Computed values

When B2 NiMn is calculated with WC, the net moment is 2.15 μB/atom. When ordered GaP₀.₅Sb₀.₅ (P-4m2) (+2% biaxial strain parallel to (001)) is calculated with PBE+D3(BJ), the energy relative to the unstrained cell is 6.078 meV/atom and the mean in-plane stress, positive in tension is 1.947 GPa. When Pb₂TiSnO₆ (P4mm) is calculated with DFT (PBEsol), the computed smallest direct gap is 2.306 eV. We ran DFT (PBE) on LaGdV2O8 (I-4m2) and found that its mean electron mass is 1.17 m_e. When C14 Laves phase TiFe₂ (-1.6% biaxial strain parallel to (0001)) is calculated with DFT (LDA), the density of states within about 0.4 eV of the Fermi level is 1.268 states/eV per atom, the spin polarisation near the Fermi level is -2.98 %, the largest spin moment on one atom is 0.531 μB, the energy relative to the unstrained cell is 8.517 meV/atom and the mean in-plane stress, positive in tension is -7.362 GPa. As measured, TiFe2 (P63/mmc) has an ordered moment of 1.4 μB (for Fe, the largest, on the 6h site, at 4 K). When Ir4NiSi10 (I4/m) is calculated with DFT (PBE), the energy of formation is -0.49 eV/atom. We ran DFT (r2SCAN) on ordered SnS₀.₅Te₀.₅ (P4/mmm) and found that its volume is 28.8 Å³/atom. We ran DFT (PBE) on ordered In₀.₄Al₀.₆As (R3m) (+2% biaxial strain parallel to (0001)) and found that its hole mass (harmonic mean over directions) is 0.150 m_e.